First-principles data

crystal  space group  case  method  remark  result  expt.
A15 trivanadium silicide  -  -  BEEF-vdW  -  a-axis lattice constant 4.700 Å  a = 4.719 Å (cubic, single crystal, 80 K, undeformed, 24.6 at% Si, Kossel X-ray diffraction)
half-Heusler HfPdSn  -  -  optB88-vdW  -  a-axis lattice constant 6.346 Å  a = 6.299 Å (diffraction)
triclinic V₄O₇ (tetravanadium heptoxide)  P1̄  -  r2SCAN  -  atomisation energy per atom 6.18 eV atom⁻¹  cohesive energy 6.0567 eV per atom (triclinic, 0 K)
ZnSe (zinc(II) selenide)  -  -  r2SCAN0  of the electrons alone, at long wavelengths  refractive index 2.39; double refraction 0.000  refractive index 2.62 (average index, visible)
monoclinic KCu₃S₂  C2/m  -  r2SCAN-L  -  mean atomic volume 18 Å3/atom  volume 18.23 Å³/atom (diffraction)
Bi2O2Se  I4/mmm  on the r2SCAN structure  r2SCAN0  -  calculated bandgap energy 2.0 eV  -
EuF2  Fm-3m  -  optB86b-vdW  -  formation enthalpy -3.9 eV atom⁻¹  formation enthalpy -1188 kJ/mol
tetradymite-type Sb₂Te₂Se  R3̄m  -  optB86b-vdW  -  mean atomic volume 31 Å3/atom  volume 30.32 Å³/atom (302 K, diffraction)